crystal; symmetry; system; functional; remark; result; experimental value
LiAuSb; P4/nmm; -3% biaxial strain in the (100) plane, other dimensions held; SCAN; -; density of states within about 0.2 eV of the Fermi level 0.453 states/eV per atom; -
ordered In0.625Sc0.375N; Cmm2, #35; under biaxial strain of +0.75% in the (010) plane; CHGNet 0.3.0+D3(BJ) (machine-learned potential); -; volume 15 Å³/atom; -
CdSeMoO6; -; sheet, +1.5% biaxial strain in its plane; PBEsol; -; computed band gap 3.3 eV; -
Pd3Ni3In2Sb2; Pmm2; -; PBE; doubtful: it includes the strain energy of another functional's geometry; formation energy -0.2 eV/atom; -
ordered Mg0.5Zn0.5O; P3m1, #156; ordered P3m1 structure with 17% unlike-atom pairs; PBE; -; energy relative to the P3m1 order with 33% unlike pairs 2.298 meV/atom; -
diamond-structure lead; Fd-3m, #227; -; PBEsol; -; "elastic constant C44 13.42 GPa; Poisson's ratio (Hill average) 0.367; longitudinal speed of sound in a polycrystal 2.253 km/s; transverse speed of sound in a polycrystal 1.032 km/s; elastic Debye temperature 100.4 K"; "Pb (Fm-3m): longitudinal speed of sound 2.16 km/s (polycrystal, 295 K), transverse speed of sound 0.86 km/s (298 K), Debye temperature 105 K (low-temperature value); Pb (fcc, Fm-3m): Poisson's ratio 0.44 (298 K)"
FeK2As2O7; P-421m, #113; -; PBE+U; -; "lattice constant a 8.518 Å; lattice constant c 5.818 Å"; -
MgCdZnO3; Cm; +1% biaxial strain in the (001) plane; LDA; doubtful; hole mass (harmonic mean over directions) 0.535 m_e; -